{"compound": "Cu2In2Te3S", "space_group": "#5", "method": "DFT (PBEsol)", "average volume per atom [Å³ per atom]": 27.2}
{"compound": "ZnAc2O4", "space_group": "#139", "system": "biaxial ε_∥ = -1%, (001) plane", "method": "AK13", "calculated direct band gap [eV]": 4.000}
{"compound": "ScCuOS", "space_group": "#166", "method": "SevenNet-0 (machine-learned potential)", "ΔH_f [eV/atom]": -1.93}
{"compound": "WMoS3Se", "system": "sheet, -2% uniaxial strain in its plane, at right angles to a shortest lattice vector", "method": "Stillinger-Weber (force field)", "frequency of the lowest Γ-point optical mode (negative values denote imaginary frequencies) [cm⁻¹]": 131.4}
{"compound": "TaPd2", "space_group": "#71", "method": "optB88-vdW", "average volume per atom [Å³ per atom]": 15.9, "measured": "volume 15.36 Å³/atom (diffraction)"}
{"compound": "plutonium dodecaboride", "space_group": "#225", "system": "+3% axial strain in the [001] direction", "method": "MACE-MPA-0 (machine-learned potential)", "average volume per atom [Å³ per atom]": 8.2}
{"compound": "AlW4", "space_group": "I4/m", "method": "r2SCAN meta-GGA", "density of electronic states g(E) within roughly 0.2 eV on either side of the Fermi level [states/eV per atom]": 0.442, "isotropic shear modulus μ (Hill approximation) [GPa]": 136.2, "Young's modulus (Voigt–Reuss–Hill average) [GPa]": 349.4, "elastic constant C11 [GPa]": 439.8, "elastic constant C12 [GPa]": 156.8, "elastic constant C13 [GPa]": 196.2}
{"compound": "Zr4Ag3Pt5Sn4", "space_group": "#215", "method": "PET-OMat-S (machine-learned potential)", "frequency of the lowest Γ-point optical mode (negative values denote imaginary frequencies) [cm⁻¹]": -47.61}
{"compound": "SrB2S4", "space_group": "#148", "system": "biaxial ε_∥ = +2%, (0001) plane", "method": "MACE-MPA-0 (machine-learned potential)", "energy difference ΔE with respect to the unstrained lattice [meV per atom]": 5.086, "average in-plane stress (tensile positive) [GPa]": 1.701}
{"compound": "UCo2Ge2", "space_group": "#139", "system": "biaxial ε_∥ = +1.6%, (001) plane", "method": "SevenNet-l3i5 (machine-learned potential)", "remark": "without LO-TO splitting", "ω_max(Γ) [cm⁻¹]": 271}
{"compound": "CsNa2TaSe4", "space_group": "#121", "method": "r2SCAN meta-GGA", "average volume per atom [Å³ per atom]": 33.4}
{"compound": "SrMgO4", "space_group": "#5", "method": "MACE-MPA-0 (machine-learned potential)", "ΔH_f [eV/atom]": -1.82}
{"compound": "Zn2Cd6S7Se", "space_group": "#156", "method": "DFT (PBEsol)", "hole eff. mass (directional harmonic avg.) [mₑ]": 0.403, "median of the energy distribution of optical transitions [eV]": 5.416}
{"compound": "ZnMn2TiO6", "space_group": "#146", "system": "+1.5% biaxial strain in (0001), no Poisson relaxation", "method": "PBEsol+DMFT", "long-time d-shell moment in the paramagnet (maximum over sites) [μ_B]": 4.798, "largest instantaneous d-shell magnetic moment [μ_B]": 4.819}
{"compound": "Na2AgAuTe2", "space_group": "#187", "method": "AM05", "density of electronic states g(E) within roughly 0.4 eV on either side of the Fermi level [states/eV per atom]": 0.041}
{"compound": "MgCo2Sn", "space_group": "#123", "method": "HSE06 hybrid DFT", "density of electronic states g(E) within roughly 0.2 eV on either side of the Fermi level [states/eV per atom]": 0.159, "average v_F [10⁵ m/s]": 7.949}